Simulation summary

[DFT-PBEsol] In3AsSb2 (I-4m2), biaxially strained by +2.25% in the (001) plane: a-axis length = 4.621 Å, lattice constant c = 18.57 Å, D_calc = 5.551 g/cm³, nearest-neighbor distance averaged over all atoms = 2.763 Å, shortest As nearest-neighbour distance = 2.705 Å, longest As–X distance (X = first-shell neighbor) = 2.705 Å
[DFT-PBE] LiAu2Sb2 (lithium gold antimonide) (I4/mmm): a-axis length = 4.644 Å, lattice constant c = 11.91 Å, D_calc = 8.331 g/cm³, nearest-neighbor distance averaged over all atoms = 2.950 Å
[DFT-PBE] Tl3BiF6 (Fm-3m), at 0.5 GPa: a-axis length = 9.762 Å, D_calc = 6.684 g/cm³, nearest-neighbor distance averaged over all atoms = 2.537 Å, shortest Bi nearest-neighbour distance = 2.263 Å, longest Bi–X distance (X = first-shell neighbor) = 2.263 Å, volume strain ε_V = -1.628 %
[DFT-PBE] In4AlGa3N7P (Pm), biaxially strained by +3% in the (001) plane: a-axis length = 8.375 Å, b-axis lattice constant = 3.560 Å, lattice constant c = 8.154 Å, D_calc = 5.640 g/cm³, nearest-neighbor distance averaged over all atoms = 2.067 Å, shortest P nearest-neighbour distance = 2.296 Å
[DFT-PBEsol] Zr3HfO8 (zirconium hafnium oxide) (P-4m2), biaxially strained by +3% in the (110) plane: a-axis length = 3.606 Å, lattice constant c = 10.64 Å, D_calc = 6.970 g/cm³, nearest-neighbor distance averaged over all atoms = 2.066 Å, shortest O nearest-neighbour distance = 2.066 Å, longest O–X distance (X = first-shell neighbor) = 2.068 Å
[PBE+D3(BJ)] TiF2Br2 (Cmmm): a-axis length = 3.911 Å, b-axis lattice constant = 16.06 Å, lattice constant c = 3.907 Å, D_calc = 3.324 g/cm³, nearest-neighbor distance averaged over all atoms = 2.134 Å
[DFT-PBE] La2CoAlO6 (lanthanum cobalt aluminum oxide) (P4/mmm), under an applied pressure of 4 GPa: a-axis length = 5.349 Å, lattice constant c = 3.790 Å, D_calc = 7.039 g/cm³, nearest-neighbor distance averaged over all atoms = 2.045 Å, ⟨d⟩ from the Co site to its 6 NNs = 1.898 Å
[DFT-PBEsol] CsCl-type LiPb: a-axis length = 3.510 Å, D_calc = 8.221 g/cm³, nearest-neighbor distance averaged over all atoms = 3.040 Å; vs experiment: a = 3.529 Å (β, CsCl type, high-temperature form)
[DFT-PBEsol] BiAlO3 (bismuth aluminum oxide) (R3m), under an applied pressure of 5 GPa: a-axis length = 5.301 Å, lattice constant c = 6.608 Å, D_calc = 8.798 g/cm³, nearest-neighbor distance averaged over all atoms = 1.937 Å, shortest Bi nearest-neighbour distance = 2.290 Å, longest Bi–X distance (X = first-shell neighbor) = 2.290 Å; vs experiment: BiAlO3 (perovskite, R3c) at ambient pressure: density 8.201 g/cm³ (from unit-cell volume)
[DFT-PBE] Nb3TiN4 (niobium titanium nitride) (P-6m2), biaxially strained by -2% in the (0001) plane: a-axis length = 2.889 Å, lattice constant c = 11.41 Å, D_calc = 7.704 g/cm³, nearest-neighbor distance averaged over all atoms = 2.187 Å, shortest Ti nearest-neighbour distance = 2.164 Å, longest Ti–X distance (X = first-shell neighbor) = 2.164 Å
[DFT-PBE] CuO2 (Cmcm): a-axis length = 3.008 Å, b-axis lattice constant = 10.19 Å, lattice constant c = 3.782 Å, D_calc = 5.476 g/cm³, nearest-neighbor distance averaged over all atoms = 1.970 Å, shortest Cu–X distance (X any atom) = 1.963 Å
[DFT-PBEsol] ScYAl2O6 (scandium yttrium aluminum oxide) (R32), under an applied pressure of 3 GPa: a-axis length = 5.170 Å, lattice constant c = 12.45 Å, D_calc = 4.905 g/cm³, nearest-neighbor distance averaged over all atoms = 1.922 Å, shortest Al nearest-neighbour distance = 1.858 Å, longest Al–X distance (X = first-shell neighbor) = 1.895 Å
[DFT-r2SCAN] Ga4TeSeS2 (Fmm2), uniaxial [001] strain of -0.5%: a-axis length = 6.253 Å, b-axis lattice constant = 10.95 Å, lattice constant c = 11.47 Å, D_calc = 4.648 g/cm³, nearest-neighbor distance averaged over all atoms = 2.532 Å, shortest S nearest-neighbour distance = 2.305 Å
[DFT-PBEsol] K2BaSnO4 (C2/m): a-axis length = 12.42 Å, b-axis lattice constant = 3.447 Å, lattice constant c = 6.482 Å, D_calc = 4.827 g/cm³, nearest-neighbor distance averaged over all atoms = 2.306 Å, angle between the a and c axes of the conventional cell = 98.93 degrees
[DFT-PBEsol] Cu2ZnSnSe4 (CZTSe) (I-42m), under an applied pressure of 8 GPa: a-axis length = 5.485 Å, lattice constant c = 10.97 Å, D_calc = 6.308 g/cm³, nearest-neighbor distance averaged over all atoms = 2.343 Å, shortest Zn nearest-neighbour distance = 2.376 Å, longest Zn–X distance (X = first-shell neighbor) = 2.376 Å; vs experiment: Cu2ZnSnSe4 (stannite, I-42m) at ambient pressure: a = 5.681, c = 11.34 Å (300 K), density 5.67 g/cm³ (298 K)
[DFT-r2SCAN] Na2H3CO4F (P21/m), +2% biaxial strain in the (010) plane: a-axis length = 5.119 Å, b-axis lattice constant = 6.135 Å, lattice constant c = 7.247 Å, D_calc = 2.195 g/cm³, nearest-neighbor distance averaged over all atoms = 1.365 Å, shortest Na nearest-neighbour distance = 2.340 Å
[DFT-PBEsol] zinc-blende beryllium sulphide (F-43m): a-axis length = 4.841 Å, D_calc = 2.405 g/cm³, nearest-neighbor distance averaged over all atoms = 2.096 Å; vs experiment: a = 4.86 Å (sphalerite, powder), density 2.37 g/cm³ (cubic, theoretical density)
[DFT-PBEsol] Na6MnTe4 (P63mc), no spin: a-axis length = 9.917 Å, lattice constant c = 7.410 Å, D_calc = 3.701 g/cm³, nearest-neighbor distance averaged over all atoms = 2.855 Å; vs experiment: Na6MnTe4 (P63mc): a = 10.14, c = 7.748 Å
[DFT-PBE] WGeSi (Cm), biaxially strained by -1% in the (001) plane: a-axis length = 12.63 Å, b-axis lattice constant = 3.255 Å, lattice constant c = 8.064 Å, D_calc = 10.99 g/cm³, nearest-neighbor distance averaged over all atoms = 2.618 Å, shortest W nearest-neighbour distance = 2.590 Å
[DFT-PBEsol] BaSc2ZrO6 (barium scandium zirconium oxide) (P4/mmm): a-axis length = 3.953 Å, lattice constant c = 8.115 Å, D_calc = 5.427 g/cm³, nearest-neighbor distance averaged over all atoms = 2.131 Å
[DFT-PBE] In3Ag5O4 (indium silver oxide) (C2/m), under an applied pressure of 4 GPa: a-axis length = 11.09 Å, b-axis lattice constant = 7.799 Å, lattice constant c = 6.122 Å, D_calc = 6.992 g/cm³, nearest-neighbor distance averaged over all atoms = 2.111 Å, shortest In nearest-neighbour distance = 2.191 Å
[DFT-PBEsol] tetragonal Tl2201, uniaxial [001] strain of -1%: a-axis length = 3.845 Å, lattice constant c = 23.23 Å, D_calc = 8.150 g/cm³, nearest-neighbor distance averaged over all atoms = 2.115 Å, shortest Cu nearest-neighbour distance = 1.922 Å, longest Cu–X distance (X = first-shell neighbor) = 1.922 Å; vs experiment: unstrained Tl2Ba2CuO6 (I4/mmm): density 8.06 g/cm³; unstrained Tl2Ba2CuO6 (tetragonal Tl-2201, I4/mmm): a = 3.866, c = 23.239 Å (single crystal, 298 K, single-crystal x-ray diffraction)
[DFT-PBEsol] AgCuGa2Se4 (silver copper gallium selenide) (I-4), under an applied pressure of 1.5 GPa: a-axis length = 5.699 Å, lattice constant c = 11.12 Å, D_calc = 5.763 g/cm³, nearest-neighbor distance averaged over all atoms = 2.417 Å, shortest Ag nearest-neighbour distance = 2.558 Å, longest Ag–X distance (X = first-shell neighbor) = 2.558 Å
[DFT-PBEsol] Sc2ZrAs2S2 (Pmmm): a-axis length = 5.165 Å, b-axis lattice constant = 5.272 Å, lattice constant c = 5.301 Å, D_calc = 4.545 g/cm³, nearest-neighbor distance averaged over all atoms = 2.590 Å, shortest As nearest-neighbour distance = 2.583 Å
[DFT-PBE] MnS (I-4m2), -0.75% biaxial strain in the (001) plane: a-axis length = 3.883 Å, lattice constant c = 5.434 Å, D_calc = 3.526 g/cm³, nearest-neighbor distance averaged over all atoms = 2.370 Å, shortest Mn nearest-neighbour distance = 2.370 Å, longest Mn–X distance (X = first-shell neighbor) = 2.370 Å; vs experiment: unstrained MnS (Fm-3m): density 3990 kg/m³, or 3.99 g/cm³ (298 K)
[DFT-PBE] HfVS4 (hafnium vanadium sulfide), nanosheet, uniaxial strain of +1.6% in the sheet plane, transverse to the shortest primitive vector: a-axis length = 3.446 Å, b-axis lattice constant = 6.097 Å, nearest-neighbor distance averaged over all atoms = 2.434 Å, separation of the outermost nuclei along the surface normal = 2.933 Å, shortest Hf nearest-neighbour distance = 2.519 Å, longest Hf–X distance (X = first-shell neighbor) = 2.545 Å
[DFT-PBEsol] intermetallic Co2Ni2Cu (R-3m): a-axis length = 2.453 Å, lattice constant c = 30.43 Å, D_calc = 9.388 g/cm³, nearest-neighbor distance averaged over all atoms = 2.433 Å, shortest Ni nearest-neighbour distance = 2.428 Å, longest Ni–X distance (X = first-shell neighbor) = 2.475 Å
[DFT-PBE] ZrCr3N4 (Cmmm), at 9 GPa: a-axis length = 5.918 Å, b-axis lattice constant = 8.450 Å, lattice constant c = 3.041 Å, D_calc = 6.623 g/cm³, nearest-neighbor distance averaged over all atoms = 2.076 Å, shortest N nearest-neighbour distance = 2.027 Å
[PBE+D3(BJ)] Sb6SeTe8 (Cm): a-axis length = 22.05 Å, b-axis lattice constant = 4.244 Å, lattice constant c = 10.21 Å, D_calc = 6.551 g/cm³, nearest-neighbor distance averaged over all atoms = 2.988 Å, angle between the a and c axes of the conventional cell = 103.8 degrees
[DFT-PBE] intermetallic Mn2GaAl (Pmmm), magnetic ordering: ferromagnetic: a-axis length = 2.735 Å, b-axis lattice constant = 3.581 Å, lattice constant c = 5.461 Å, D_calc = 6.413 g/cm³, nearest-neighbor distance averaged over all atoms = 2.633 Å
[PBE+D3(BJ)] GaB7N4P4 (Pmm2), under an applied pressure of 1 GPa: a-axis length = 5.880 Å, b-axis lattice constant = 6.428 Å, lattice constant c = 5.115 Å, D_calc = 2.794 g/cm³, nearest-neighbor distance averaged over all atoms = 1.595 Å, shortest B nearest-neighbour distance = 1.439 Å
[DFT-PBEsol] 24R-silicon carbide, biaxially strained by -0.5% in the (0001) plane: a-axis length = 3.066 Å, lattice constant c = 60.51 Å, D_calc = 3.245 g/cm³, nearest-neighbor distance averaged over all atoms = 1.879 Å, shortest Si nearest-neighbour distance = 1.879 Å, longest Si–X distance (X = first-shell neighbor) = 1.893 Å; vs experiment: unstrained SiC (27R, R3m): a = 3.08, c = 68 Å; unstrained SiC (moissanite, hexagonal, Z = 6, P63mc): density 3.218 g/cm³